{"formula": "tin antimonide", "sg": "No. 53", "case": "SL with (m, n) = (4, 4)", "experimental value": "SnSb (Fm-3m): volume = 28.79 Å³/atom (diffraction)", "xc": "r2SCAN", "volume [Å³/atom]": 28.4}
{"formula": "Ni4CuAu", "sg": "P-3m1", "case": "1 + 1 superlattice", "xc": "WC", "net moment [μB/atom]": 0.36}